Calculated properties

compound	symmetry	functional	E_form [eV per atom]	experiment
α-InCl	P213	optB88-vdW	-1.1	formation enthalpy -186.2 kJ/mol (298.15 K)
CsCl-type rhodium aluminide	-	rev-vdW-DF2	-1.1	formation enthalpy -212.7 kJ/mol (powder, direct synthesis calorimetry)
OsO₄ (osmium tetroxide)	C2/c, monoclinic	vdW-DF-cx	-1.0	formation enthalpy -93.6 kcal/mol (298 K)
SiB6	Pm-3m	SCAN	0.5	SiB6 (phase not stated): formation enthalpy -122 kJ/mol
KEuSiS₄	P2₁, monoclinic	optB88-vdW	-1.4	-
chalcopyrite zinc silicon phosphide	-	optB88-vdW	-0.3	formation enthalpy -123.9 kJ/mol
K₂AgIn₃Se₆	C2/c, monoclinic	revTPSS	-0.8	-
GdAgGe	P6̄2m, hexagonal	PBE0	-0.7	-
CsCl-type ScRu	-	vdW-DF-cx	-0.5	formation enthalpy -89 kJ/mol (powder, direct synthesis calorimetry)
orthorhombic calcium chloride	Pnnm, orthorhombic	rev-vdW-DF2	-2.6	formation enthalpy -796 kJ/mol, or -2.75 eV/atom (deformed rutile, 298 K)
NdFeO3	Pnma	r2SCAN+D4	-2.8	formation enthalpy -1360 kJ/mol (compiled experimental thermochemistry)
B2 ruthenium aluminide	Pm3̄m, cubic	PET-MAD (a learned potential that was trained on r2SCAN), at its own relaxed structure and not DFT's	-0.7	formation enthalpy -124.1 kJ/mol (powder, direct synthesis calorimetry)